Compound, Symmetry, System, experimental value, Method, Remark, top zone-centre optical mode [cm^-1]
beta-MgCl2, P-3m1, "+1.5% biaxial strain in the (0001) plane, other dimensions held", -, LDA, without LO-TO splitting, 344
Hf1 Se2, -, "two-dimensional crystal, +2.4% uniaxial strain in its plane, at right angles to a shortest lattice vector, other dimensions held", -, LDA, without LO-TO splitting, 222
Na1 O9 Sb3, "P6/mmm, hexagonal", -, -, PET-OMAD-S (machine-learned potential), without LO-TO splitting, 780
B20 CoGe, P213, at 20 GPa, -, SevenNet-0 (machine-learned potential), without LO-TO splitting, 305
Pb1 Se1, -, two-dimensional crystal, -, LDA, without LO-TO splitting, 176
ScInN2, R-3m, +3% biaxial strain in the (11-20) plane, -, r2SCAN, without LO-TO splitting, 567
rock-salt TiN, Fm-3m, -, -, GFN1-xTB (tight binding), without LO-TO splitting, 289
Mg2 O6 Si1 Sn1, "R3, rhombohedral", -, -, r2SCAN, without LO-TO splitting, 714
hcp Sc, "P6₃/mmc, hexagonal", at 4.5 GPa, Sc (P63/mmc) at ambient pressure: highest zone-centre phonon = 230.5 cm⁻¹ (inelastic neutron scattering), PBE, without LO-TO splitting, 255
S7 Se1 W4, "R3m, rhombohedral", -0.5% biaxial strain in the (0001) plane, -, PBE+D3(BJ), without LO-TO splitting, 429
S1 Se1 Sn1, "P6₃mc, hexagonal", "+1.5% biaxial strain in the (0001) plane, other dimensions held", -, PBE+D3(BJ), without LO-TO splitting, 308
AuAgIn6, R-3m, -, -, PET-OMAD-S (machine-learned potential), without LO-TO splitting, 115